Calculated properties

SrBaRu$_{2}$O$_{6}$ [Fm-3m, No. 225] by GGA-PBEsol => density of states within about 0.2 eV of the Fermi level 0.572 states/eV per atom, spin polarisation near the Fermi level 12.71 %
hcp iridium [P6$_{3}$/mmc, No. 194] by GGA-PBE => lowest optical phonon at the zone centre (negative if imaginary) 119.5 cm⁻¹
AlB3N4 [Imm2], at 1 GPa by PBE+D3(BJ) => lattice constant a 2.635 Å, lattice constant b 12.87 Å, lattice constant c 4.701 Å, density 2.406 g/cm³, mean distance to the nearest neighbour 1.498 Å, shortest distance from Al to its first shell of neighbours 1.659 Å
γ-cobalt orthosilicate, (001) biaxial strain, ε = -1.5% by LDA => spin polarisation near the Fermi level -99.59 %, largest spin moment on one atom 2.594 μB [expt.: unstrained Co2SiO4 (olivine, Pnma): ordered moment 3.3 μB (for Co, neutron diffraction)]
Sb$_{2}$Se$_{2}$Te, 2D form by LDA (remark: doubtful) => electron affinity 4.44 eV
bcc antimony by LDA => volume 26.4 Å³/atom [expt.: Sb (R-3m): volume 29.96 Å³/atom (4 K, diffraction)]
alpha-SnCN$_{2}$H$_{5}$I$_{3}$ [Amm2, No. 38] by r²SCAN => longest distance from Sn to its first shell of neighbours 3.857 Å
naquite (iron monosilicide), -3% [001] uniaxial strain by r²SCAN => volume 10.5 Å³/atom